We ran MACE-MPA-0 (machine-learned potential) on Pd₂AuSn (space group Fm3̄m) (remark: without LO-TO splitting) and found that its highest zone-center phonon is 132 cm-1.

When Al₆P₅As (space group P4̄m2) is calculated with SCAN+rVV10, the electron effective mass is 0.31 m_e.

We ran r2SCAN+D3(BJ) on TiN2O6F2 (space group P-3) and found that its volume is 11.0 Å³/atom.

We ran DFT-PBEsol on Al₃In₂NAs₄ (space group Imm2) and found that its density of states within about 0.4 eV of the Fermi level is 0.058 states/eV per atom, its shear modulus (Hill average) is 36.64 GPa, its Young's modulus (Hill average) is 94.46 GPa, its highest zone-centre vibration of the computed cell is 481.1 cm⁻¹, its energy of mixing from In5NAs4 and Al5NAs4 in the Imm2 structure is 55.03 meV/atom and its Poisson's ratio (Hill average) is 0.289.

When Pd2In3 (space group P-3m1) (-2.4% uniaxial strain along [0001]) is calculated with DFT-HSE06, the lowest optical phonon at the zone centre (negative if imaginary) is 87.72 cm⁻¹.

When TiHf₂B₆ (space group P6/mmm) is calculated with r2SCAN-L, the density of states within about 0.2 eV of the Fermi level is 0.118 states/eV per atom.

When MgBeSn₂P₄ (space group I4̄) is calculated with DFT-r2SCAN, the volume is 22.3 Å³/atom.

When ZrGa2 (space group P6/mmm) is calculated with HISS (remark: without LO-TO splitting), the highest zone-center phonon is 310 cm-1.

We ran DFT-r2SCAN on Mo2Ga (space group I4/mmm) and found that its formation energy is -0.09 eV/atom.

When AgTaO₃ (space group C2/m) is calculated with DFT-r2SCAN, the volume is 14.3 Å³/atom. Experiment gives AgTaO3 (R3c) a volume of 12.10 Å³/atom (diffraction).

We ran PBEsol+DMFT on Ti6InSn (space group Pm-3) and found that its largest lasting moment of a d shell in the paramagnet is 0.318 μB, its largest instantaneous moment of a d shell is 1.692 μB and its mass enhancement of the quasiparticles is 1.345.

When SbSeCl (space group C2/m) is calculated with r2SCAN+D3(BJ) (remark: without LO-TO splitting), the highest zone-center phonon is 230 cm-1.

We ran HSEsol on ZrNbW₂Ge₂ (space group P4mm) and found that its density of states within about 0.2 eV of the Fermi level is 0.435 states/eV per atom.

We ran DFT-PBEsol on NiAs-type SnCu (space group P6₃/mmc) (-2.4% (101̄0) biaxial strain) (remark: without LO-TO splitting) and found that its highest zone-center phonon is 267 cm-1.

When Y₃Sc₂InN₆ (space group C2/m) is calculated with PET-MAD-S 1.6 (machine-learned potential), the formation energy is -1.69 eV/atom.

We ran DSH on ordered Si₀.₅Sn₀.₅ (space group P6₃mc) and found that its calculated smallest direct gap is 0.913 eV.